Ba2ZrSnO6 [Fm-3m] was studied in PBEsol (remark: doubtful), where its lattice thermal conductivity at 300 K, averaged over x, y and z equals 5.894 W m-1 K-1 and its mean phonon thermal conductivity κ_ph at 300 K, excluding phonon-isotope scattering equals 5.942 W m-1 K-1. In the lab, unstrained ZnAs (Pbca) shows a thermal conductivity of 2 W/(m K) (295 K, total conductivity measured at 2-400 K). Within PET-MAD-S 1.6 (machine-learned potential), ZnAs [Pbca] (-2.4% uniaxial strain along [010]) is found to have a lattice thermal conductivity at 300 K, averaged over x, y and z of 3.379 W m-1 K-1 and a mean phonon thermal conductivity κ_ph at 300 K, excluding phonon-isotope scattering of 3.396 W m-1 K-1. In the lab, BN (F-43m) shows a thermal conductivity of 600 W/(m K) (cubic, polycrystal). Within PBEsol, cubic BN is found to have a lattice thermal conductivity at 300 K, averaged over x, y and z of 901.0 W m-1 K-1 and a mean phonon thermal conductivity κ_ph at 300 K, excluding phonon-isotope scattering of 1886 W m-1 K-1. Within r²SCAN, NaLi3TiS4 [P-43m] is found to have a lattice thermal conductivity at 300 K, averaged over x, y and z of 3.419 W m-1 K-1 and a mean phonon thermal conductivity κ_ph at 300 K, excluding phonon-isotope scattering of 3.431 W m-1 K-1. Al1 In1 P1 Sb1 [R3m, no. 160] was studied in r²SCAN, where its lattice thermal conductivity at 300 K, averaged over x, y and z equals 15.32 W m-1 K-1, its κ_L perpendicular to c at 300 K equals 16.70 W m-1 K-1, its c-axis component of the lattice thermal conductivity tensor at 300 K equals 12.57 W m-1 K-1 and its mean phonon thermal conductivity κ_ph at 300 K, excluding phonon-isotope scattering equals 15.41 W m-1 K-1. Within PET-OMat-S+D3(BJ) (machine-learned potential), Al3AsSb2 [I-4m2] (-1.5% uniaxial strain along [001]) is found to have a lattice thermal conductivity at 300 K, averaged over x, y and z of 27.99 W m-1 K-1, a κ_L perpendicular to c at 300 K of 31.14 W m-1 K-1 and a mean phonon thermal conductivity κ_ph at 300 K, excluding phonon-isotope scattering of 28.41 W m-1 K-1. Within PET-OMAD-S (machine-learned potential), Bi1 K1 O2 [C2/c, no. 15] is found to have a lattice thermal conductivity at 300 K, averaged over x, y and z of 1.745 W m-1 K-1 and a mean phonon thermal conductivity κ_ph at 300 K, excluding phonon-isotope scattering of 1.747 W m-1 K-1. Cu2GaAlSe4 [I-4] was studied in PET-OMAD-S+D3(BJ) (machine-learned potential) (remark: doubtful), where its lattice thermal conductivity at 300 K, averaged over x, y and z equals 6.141 W m-1 K-1, its κ_L perpendicular to c at 300 K equals 6.105 W m-1 K-1, its c-axis component of the lattice thermal conductivity tensor at 300 K equals 6.213 W m-1 K-1 and its mean phonon thermal conductivity κ_ph at 300 K, excluding phonon-isotope scattering equals 6.202 W m-1 K-1. Experiment gives Ga2O3 (β, C2/m) at ambient pressure a thermal conductivity of 0.2 W/(cm K). β-Ga₂O₃ [C2/m, no. 12] (pressurized to 15 GPa) was studied in PET-OMat-S (machine-learned potential), where its lattice thermal conductivity at 300 K, averaged over x, y and z equals 20.06 W m-1 K-1 and its mean phonon thermal conductivity κ_ph at 300 K, excluding phonon-isotope scattering equals 20.34 W m-1 K-1. Experiment gives unstrained CdTe (F-43m) a thermal conductivity of 0.06 W/(cm K), or 6 W/(m K) (300 K). zinc-blende CdTe (strained +1.12% in shear between [001] and [110]) was studied in PET-MAD-S 1.6+D3(BJ) (machine-learned potential) (remark: doubtful), where its lattice thermal conductivity at 300 K, averaged over x, y and z equals 5.079 W m-1 K-1 and its mean phonon thermal conductivity κ_ph at 300 K, excluding phonon-isotope scattering equals 5.189 W m-1 K-1. Experiment gives unstrained SnSe2 (P-3m1) a thermal conductivity of 6.9 W/(m K) (single crystal, in the basal plane, 300 K, laser flash) and a thermal conductivity of 0.9 W/(m K) (single crystal, along c, 300 K, laser flash). 1T-SnSe₂ (+4.5% uniaxial deformation along [11-20]) was studied in r2SCAN+D3(BJ) (remark: doubtful), where its lattice thermal conductivity at 300 K, averaged over x, y and z equals 5.380 W m-1 K-1, its c-axis component of the lattice thermal conductivity tensor at 300 K equals 1.287 W m-1 K-1 and its mean phonon thermal conductivity κ_ph at 300 K, excluding phonon-isotope scattering equals 5.460 W m-1 K-1. ordered Al₀.₅Ga₀.₅Sb [R3m, no. 160] ((4,4) superlattice) was studied in r²SCAN, where its lattice thermal conductivity at 300 K, averaged over x, y and z equals 33.12 W m-1 K-1, its κ_L perpendicular to c at 300 K equals 36.85 W m-1 K-1, its c-axis component of the lattice thermal conductivity tensor at 300 K equals 25.67 W m-1 K-1 and its mean phonon thermal conductivity κ_ph at 300 K, excluding phonon-isotope scattering equals 33.89 W m-1 K-1.